Calculated properties

crystal & symmetry & case & method & remark & result & experimental value \\
\hline
L12 AuCu$_3$ & Pm$\bar{3}$m, No. 221 & - & PBEsol & - & C44 79.98 GPa; intraband plasma frequency ω$_p$ (isotropic average) 7.269 eV; direction-averaged resistivity scaling figure of merit (ρ$_{0λ}$) 9.452 10⁻¹⁶ Ω m²; polycrystalline Poisson's ratio ν (Hill average) 0.352; longitudinal sound speed in the polycrystalline material 4.412 km/s; polycrystalline transverse sound velocity 2.111 km/s & C44 66.3 GPa (single crystal) \\
NbW2MoSe8 & Pmm2 & +1.5% biaxial strain in the (010) plane & PBE+D3(BJ) & doubtful: the average over energy may be far from the value at the Fermi level itself, and can even change the other way & electronic density of states near the Fermi level (within about 0.4 eV) 0.258 states/eV per atom & - \\
Ag$_2$Cd & I4/mmm, No. 139 & +1.5% biaxial strain in the (001) plane, other dimensions held & PET-OMAD-S (machine-learned potential) & without LO-TO splitting & maximum zone-center phonon frequency (no LO-TO splitting) 128 cm⁻¹ & - \\
SnPtSe$_4$ & - & sheet & r2SCAN & - & ionization potential 5.83 eV & - \\
KMgBi & P4/nmm, No. 129 & - & PBE & - & computed minimum direct energy gap 0.531 eV & band gap 0.02 eV (single crystal, 5.2 K, scanning tunnelling spectroscopy) \\
wurtzite MgS & P63mc & started as Cmc21 & MACE-MPA-0 (machine-learned potential) & - & formation energy -1.43 eV/atom & MgS (niningerite, Fm-3m): formation enthalpy -1.8 eV/atom (298.15 K) \\
Zn$_3$CdSn$_2$O$_8$ & Pm, No. 6 & -1.2% uniaxial strain along [001] & PET-OMAD-S+D3(BJ) (machine-learned potential) & - & volume per atom 11.7 Å^3/atom & - \\
L10 CuNi & - & +2% uniaxial strain along [100] & PBEsol & - & volume per atom 10.9 Å^3/atom & - \\
TiGeO$_4$ & Pmmm, No. 47 & -2% uniaxial strain along [100] & WC & - & directional harmonic mean hole mass ⟨1/m$_h$*⟩⁻¹ 1.981 m0 & - \\
Sn$_2$GeSiO$_8$ & Pmmm, No. 47 & +1.5% shear strain between [010] and [100] & PBE0 & - & computed minimum direct energy gap 3.691 eV & - \\
LuOBiS$_2$ & P4/nmm, No. 129 & - & HSE06 & doubtful: the k-points may have missed a band edge, or a crossing of bands & computed minimum direct energy gap 1.222 eV & - \\
BeZnS2 & R3m & +3% biaxial strain in the (0001) plane & HSE06+D3(BJ) & - & computed minimum direct energy gap 4.462 eV & - \\
Ga4Al3As7 & Cm & +2.4% biaxial strain in the (100) plane, other dimensions held & HSE06@PBE & - & computed minimum direct energy gap 1.451 eV & - \\
TaNbMoP$_3$ & R3, No. 146 & - & PBEsol & - & electronic density of states near the Fermi level (within about 0.2 eV) 0.419 states/eV per atom; Voigt–Reuss–Hill shear modulus 132.7 GPa; Hill-averaged Young's modulus 330.4 GPa; C11 316.3 GPa; C12 118.5 GPa; C13 171.1 GPa & - \\
ordered MoS$_{0.5}$Se$_{1.5}$ & - & sheet & PBEsol & doubtful & E$_{vac}$ − E$_{CBM}$ 3.73 eV & - \\
NaLiFe$_2$F$_6$ & Amm2, No. 38 & +1% uniaxial strain along [001] & LDA & - & computed VBM–CBM gap 0.00 eV & - \\
Co$_3$Ni$_2$Si$_{10}$ & C2/m, No. 12 & - & PBE & - & electronic density of states near the Fermi level (within about 0.4 eV) 0.203 states/eV per atom & - \\
CdBe$_3$S$_4$ & P3m1, No. 156 & - & PBE & - & formation energy -0.85 eV/atom & - \\
CaTiO$_3$ & Pm$\bar{3}$m, No. 221 & on the lattice of PbTiO3 & MACE-MPA-0 (machine-learned potential) & without LO-TO splitting & maximum zone-center phonon frequency (no LO-TO splitting) 492 cm⁻¹ & - \\
cinnabar-type HgTe & - & at 4 GPa & PW91 & without LO-TO splitting & maximum zone-center phonon frequency (no LO-TO splitting) 145 cm⁻¹ & HgTe (zinc blende, F-43m): highest zone-centre phonon 116 cm⁻¹ (film, 1.5 K, resonant Raman scattering) \\
CoNiO$_2$ & R$\bar{3}$m, No. 166 & - & PBE & - & volume per atom 9.3 Å^3/atom & - \\
HfSnO$_4$ & Cmmm, No. 65 & +3% uniaxial strain along [100] & PBE & - & longest Sn–X distance (X = first-shell neighbor) 2.167 Å; average transverse strain -0.380 % & - \\
ordered Sn$_{0.25}$Si$_{0.75}$O$_2$ & R3m, No. 160 & at 1.5 GPa & LDA & - & volume per atom 18.7 Å^3/atom & - \\
wurtzite ZnO & - & - & B3LYP & - & computed minimum direct energy gap 2.880 eV & band gap 3.2 eV (300 K) \\